First-principles data

Pr₂O₃ (P-3m1, No. 164) (+3% axial strain in the [1-100] direction) was studied in SevenNet-0 (machine-learned potential), where its strain energy per atom equals 2.635 meV/atom and its uniaxial tensile stress (negative in compression) equals 1.697 GPa.

Within TPSS, Cs₂PtCl₆ (Fm-3m, No. 225) is found to have a calculated direct band gap of 2.274 eV. Experiment gives it an optical gap of 2.16 eV (powder).

RbKCu2O4 (Amm2) (-0.8% biaxial strain in the (001) plane) was studied in PBEsol, where its a equals 5.384 Å, its lattice parameter b equals 4.639 Å, its c lattice constant equals 11.67 Å, its mass per unit volume equals 3.596 g/cm3, its mean NN distance equals 2.043 Å and its shortest Rb nearest-neighbour distance equals 2.728 Å.

Ga5Al3N8 (P3m1) was studied in LDA (remark: doubtful: it includes the strain energy of another functional's geometry), where its E_f equals -1.07 eV atom⁻¹.

ordered MoS₀.₅SeTe₀.₅ (P3m1, No. 156) ([11-20], [0001] shear strain component = +2.25%) was studied in GW (G₀W₀@PBE) (remark: doubtful), where its calculated direct band gap equals 1.266 eV.

Within HSE06@PBE, ordered Ba₀.₂₅Ca₁.₇₅ZnS₃ (Pm, No. 6) is found to have a calculated E_gap of 3.48 eV.

YbZnS₂ (R-3m, No. 166) was studied in PBE, where its volume per atom equals 19.4 Å³/atom.

BiNbTe₄ (P2₁/m, No. 11) (at 1 GPa) was studied in r2SCAN+D3(BJ), where its largest Te–ligand distance in the first coordination shell equals 3.707 Å and its volumetric strain equals -2.848 %.